1. chalcopyrite copper indium selenide: LDA aggregate shear modulus 24.4 GPa, polycrystalline Young's modulus E 65.6 GPa, isotropic Poisson ratio ν 0.343, elastic stiffness constant C11 88.8 GPa, elastic stiffness constant C12 60.0 GPa, elastic stiffness constant C13 60.1 GPa; vs expt.: shear modulus 21.81 GPa (polycrystal, 295 K, from pulse-echo speeds of sound), Young's modulus 68.8 GPa (chalcopyrite, ultrasound), Poisson's ratio 0.35 (polycrystal, 295 K, from pulse-echo speeds of sound)
2. zinc telluride (ZnTe), after r2SCAN+rVV10 structural relaxation: r²SCAN with spin-orbit coupling (remark: by independent particles and with the shift to HSE06's gap) electronic part of the relative permittivity (εel) 7.45; vs expt.: electronic permittivity 7.28 (300 K)
3. siderite (FeCO3) (space group R-3c): HSE06+D3 (remark: D3 may have made this false) computed energy gap 3.7 eV
4. lanthanum copper oxysulfide (LaCuOS) (space group P4/nmm), geometry optimized with r2SCAN: DD-RSH-CAM with spin-orbit coupling computed smallest valence-to-conduction band separation at the same k-point 3.53 eV; vs expt.: band gap 3.1 eV (298 K)
5. RbBiGeS4 (space group P21/c), after r2SCAN+rVV10 structural relaxation: HSE06 with spin-orbit coupling computed energy gap 2.2 eV; vs expt.: RbBiGeS4 (monoclinic): band gap 2.23 eV
6. BIBO (BiBO): r²SCANh, Reuss's bound, as under hydrostatic pressure bulk elastic modulus 30 GPa; vs expt.: bulk modulus 38 GPa (high-pressure powder XRD)
7. zircon-type yttrium chromate(V): LAK atomic volume 13 Å3/atom; vs expt.: volume 13.17 Å³/atom (diffraction)
8. chalcopyrite CuAlSe2 (space group I-42d): B3LYP unit-cell parameter a 5.725 Å, lattice parameter c 11.184 Å; vs expt.: a = 5.604, c = 10.977 Å (chalcopyrite)
9. CsSc(SeO3)2 (space group Pnma), on the r2SCAN structure: G0W0@r²SCAN, plus r²SCAN's shift by spin-orbit coupling computed smallest valence-to-conduction band separation at the same k-point 7.22 eV; vs expt.: optical gap 5.2 eV (298 K, UV-vis diffuse reflectance)
10. chalcopyrite-type ZGP: r²SCAN0 elastic stiffness constant C33 143 GPa, elastic stiffness constant C44 74.2 GPa, elastic stiffness constant C66 72.3 GPa
11. tetraindium tritelluride (In4Te3) (space group Pnnm): r2SCAN atomic volume 33 Å3/atom; vs expt.: volume 31.62 Å³/atom (diffraction)
12. B2 YMg (space group Pm-3m): r2SCAN unit-cell parameter a 3.815 Å; vs expt.: a = 3.81 Å (diffraction)
13. Tl2Ba2CaCu2O8 (space group I4/mmm): r²SCANh computed energy gap 0.8 eV
14. hausmannite (trimanganese tetroxide): PBE elastic stiffness constant C33 125 GPa, elastic stiffness constant C44 41.8 GPa, elastic stiffness constant C66 26.1 GPa
15. MoPt2-type VPt2 (space group Immm): RPBE heat of formation -0.6 eV/atom; vs expt.: formation enthalpy -0.3856 eV/atom (direct synthesis calorimetry at 1473 K)
16. Re2C (space group P63/mmc): optB86b-vdW elastic stiffness constant C33 958 GPa, elastic stiffness constant C44 258 GPa, elastic stiffness constant C66 254 GPa
17. Sc5Sn3 (space group P63/mcm): PET-MAD (a learned potential that was trained on r²SCAN), at its own relaxed structure and not DFT's heat of formation -0.8 eV/atom
18. orthorhombic beryllium silicon nitride: HSE06+D3 heat of formation -1.4 eV/atom
19. CsB3O5 (space group P212121): r2SCAN atomic volume 14 Å3/atom; vs expt.: volume 13.35 Å³/atom (diffraction)
20. Heusler Ni2NbGa (space group Fm-3m): HSE06 unit-cell parameter a 5.927 Å; vs expt.: a = 5.956 Å (experimental value quoted from Waki et al.)
21. aluminium arsenide (AlAs): revTPSS elastic stiffness constant C33 108 GPa, elastic stiffness constant C44 54.0 GPa, elastic stiffness constant C66 54.0 GPa; vs expt.: C44 57.2 GPa (zinc blende, 300 K)
22. gray arsenic (space group R-3m): revPBE (remark: it relaxed far from the starting structure) atomic volume 46 Å3/atom; vs expt.: volume 21.53 Å³/atom (diffraction)
23. Ba2GdInSe5 (space group Cmc21): PBE heat of formation -1.7 eV/atom
24. rhodium triarsenide (RhAs3) (space group Im-3): r²SCANh elastic stiffness constant C33 261 GPa, elastic stiffness constant C44 84.6 GPa, elastic stiffness constant C66 84.6 GPa
25. KBaB5O9 (space group P21/c): BLYP unit-cell parameter a 6.804 Å, lattice constant b 14.853 Å, lattice parameter c 8.784 Å, ∠(a, c) 104.45 °
26. gallium(III) nitride (GaN): r²SCAN+D3 unit-cell parameter a 3.174 Å, lattice parameter c 5.168 Å; vs expt.: a = 3.189, c = 5.186 Å (hexagonal)
27. Li2SO4·H2O (space group P21): optB88-vdW unit-cell parameter a 5.455 Å, lattice constant b 4.825 Å, lattice parameter c 8.148 Å, ∠(a, c) 107.16 °; vs expt.: a = 5.448, b = 4.834, c = 8.141 Å (single crystal, 90 K, single-crystal X-ray diffraction, on the paper's own axes)
28. RbInS2 (space group C2/c): revTPSS atomic volume 30 Å3/atom; vs expt.: volume 29.33 Å³/atom (diffraction)
29. CaI2 (space group P-3m1), on the r2SCAN+rVV10 structure: RPA heat of formation -1.9 eV/atom; vs expt.: formation enthalpy -533.5 kJ/mol (single crystal, 298 K)
30. rock-salt NaCl (space group Fm-3m): vdW-DF2 bulk elastic modulus 27 GPa; vs expt.: bulk modulus 25.3 GPa
31. RbBa2P5O15 (space group Pc): optB88-vdW heat of formation -2.6 eV/atom
32. 2H-molybdenum(IV) selenide: PBE atomic volume 24 Å3/atom